{"formula": "Al₂Cu", "sg": "C2/m", "case": "(100)-oriented surface, 15.9 Å slab", "measured": "bulk Al2Cu (Al2Cu type, I4/mcm): band gap = 0 eV (a metal, no gap)", "xc": "PBEsol", "theoretical bandgap [eV]": 0.00}
{"formula": "TaWMo", "sg": "Fmm2", "case": "(010)-oriented surface, 11.5 Å slab", "xc": "PET-OMat-S (machine-learned potential)", "surface formation energy [J m⁻²]": 2.80}
{"formula": "BiSb3", "sg": "R3m", "case": "(11-20) surface, 4.4 Å film", "xc": "PBE+D3", "vacuum work function [eV]": 4.08}
{"formula": "Sn₃SiO₈", "sg": "Pmmm", "xc": "PBE", "volume [A^3/atom]": 11.5}
{"formula": "K₂HCl", "sg": "R3̄m", "case": "(112̄0)-oriented surface, 8.6 Å slab", "xc": "r2SCAN", "remark": "doubtful: it includes the strain energy of another functional's geometry", "surface formation energy [J m⁻²]": 0.29}
{"formula": "AlBP2", "sg": "P-4m2", "xc": "r2SCAN", "Γ-point frequency of the computational cell's topmost phonon branch [cm-1]": 671.8}
{"formula": "γ-gallium(II) selenide", "case": "free-standing 2D crystal, 1-layer", "measured": "GaSe (R3m): band gap = 2.3 eV (film, doped, 3 layers, 77 K, Scanning tunnelling spectroscopy)", "xc": "HSE06@PBE", "theoretical bandgap [eV]": 2.86}
{"formula": "bcc elemental iron", "sg": "Im3̄m", "case": "(111)-oriented surface, 4.0 Å slab", "measured": "Fe (Im-3m): mean surface energy = 2 J/m²", "xc": "PBEsol", "surface formation energy [J m⁻²]": 3.13}
{"formula": "rock-salt zirconium mononitride", "sg": "Fm3̄m", "case": "(001)-oriented surface, 13.8 Å slab", "xc": "r2SCAN", "remark": "doubtful: it includes the strain energy of another functional's geometry", "surface formation energy [J m⁻²]": 1.55}
{"formula": "CrMn3Te4", "sg": "P-3m1", "case": "(10-10) surface, 10.7 Å film", "xc": "PBEsol", "remark": "not the ground state", "vacuum work function [eV]": 4.57}
{"formula": "TiPt", "case": "(100) slab, with a thickness of about 9 Å", "xc": "r2SCAN", "vacuum work function [eV]": 4.38}
{"formula": "RuIrPtNiAl₄", "sg": "Pmmm", "case": "Ag_Pt defect, 1-in-4 replacement", "xc": "MACE-MPA-0 (machine-learned potential)", "ΔE_sub [eV]": 1.90}